Calculated properties

Compound	Space group	Case	Theory	Remark	Ionisation energy [eV]	expt.
Sn$_{3}$ZrSe$_{8}$	P2/m	2D form, 1L	HSE06+D3	-	6.4	-
HfZr2TiO8	Imm2	(010) surface, 10.1 Å film	PBEsol	doubtful: a label or description may not fit the structure that was computed	7.2	-
Sr2CoOsO6	I4/m	(100) surface, 5.5 Å film	r2SCAN+rVV10	-	4.0	-
Bi$_{2}$NiF$_{8}$	-	Hf replacing Bi in a sheet, on 1 of 6 sublattice sites	HSE06	not the ground state	5.1	-
zircon scandium vanadate	-	(110) slab, 9.6 Å thick layer	HSE06	-	8.8	-
3R-tungsten disulphide	R3m	2D form, 3L	HSE06+D3(BJ)	doubtful	5.6	WS2 (R3m): ionisation energy = 5.74 eV (film, 1 layer)
MgSb$_{2}$F$_{8}$	C2/m	2D form, 2L	PBEsol+D3(BJ)	-	6.7	-
ZnAgPS$_{4}$	I$\bar{4}$	(100) slab, 5.7 Å thick layer	PBEsol	-	6.1	-
K2MgSnTe4	I-42m	(100) surface, 8.6 Å film	PBEsol+D3(BJ)	-	5.6	-
In2Ga3P5	I-4m2	(100) surface, 7.9 Å film	r2SCAN	-	5.4	-
SnLiCsCl$_{6}$	P312	(11$\bar{2}$0) slab, 6.5 Å thick layer	PBEsol	-	7.3	-
KCuO2	Cmcm	(100) surface, 6.7 Å film	r2SCAN+D3(BJ)-ATM	-	4.0	-
YMoN3	P21/m	(110) surface, 11.9 Å film	HSE06	-	6.1	-
GeSi$_{5}$	P2/c	(001) slab, 12.3 Å slab, dangling bonds saturated with H	sX-LDA	-	5.4	-
Al$_{2}$GaInO$_{6}$	C2/c	(100) slab, 8.0 Å thick layer	LDA	-	7.6	-
HfPt3Se8	-	sheet	PBEsol	-	5.2	-
Cd$_{2}$OS	Cm	(010) slab, 3.9 Å thick layer	r2SCAN	-	6.3	-
W$_{2}$S$_{3}$Te	C2/m	2D form, 3L	LDA	doubtful	5.3	-
Mo$_{3}$S$_{5}$Te	-	2D form	LDA	doubtful	5.4	-
HgCsBrI$_{2}$	P2$_{1}$/m	(110) slab, 10.2 Å thick layer	r2SCAN	-	6.6	-
BiSnSbTe$_{4}$	-	2D form	HSE06	-	5.2	-
LuRbFr$_{2}$F$_{6}$	Fm$\bar{3}$m	(110) slab, 6.8 Å thick layer	vdW-DF2	-	6.6	-
KHO	P21/c	(010) surface, 5.9 Å film	r2SCAN	-	4.0	-
ZrSi2O6	C2/c	(001) surface, 5.1 Å film	r2SCAN+rVV10	-	7.4	-
PbI$_{2}$ (lead diiodide)	P3m1	2D form, 4L	LDA	-	6.4	-
Ba2Hf3O8	C2/m	(110) surface, 11.4 Å film	AM05	-	4.6	-
SrGeSe$_{3}$	C2/m	(001) slab, 14.1 Å thick layer	PBEsol	-	5.0	-
ZrCs$_{2}$Cl$_{4}$Br$_{2}$	C2/m	(110) slab, 12.7 Å thick layer	TM	-	6.1	-
TlHF$_{2}$	I4/mcm	(100) slab, 14.6 Å thick layer	r2SCAN	-	7.1	-
CoOsBaO$_{6}$	P312	(11$\bar{2}$0) slab, 10.2 Å thick layer	PBEsol	-	5.4	-
Ga$_{2}$CaSiN$_{4}$	I$\bar{4}$2m	(100) slab, 9.8 Å thick layer	HSE06	-	6.0	-
Re$_{2}$SSe$_{2}$Te	P$\bar{1}$	2D form, 1L	LDA	-	5.3	-